Computed values

With SevenNet-l3i5 (machine-learned potential), we obtain for L11 CuNi an atomic volume of 11 Å3/atom.

Calculations on tetragonal CuRh (P4/mmm) with MS2 yield an atomic volume of 13 Å3/atom.

Experimentally, CuCl (P63mc) has a volume of 21.25 Å³/atom (diffraction). With DFT (PBE), we obtain for wurtzite CuCl (P63mc) an atomic volume of 20 Å3/atom.

Calculations on rhombohedral cadmium hafnate (R3c) with DFT (PBEsol) (remark: doubtful) yield an atomic volume of 13 Å3/atom.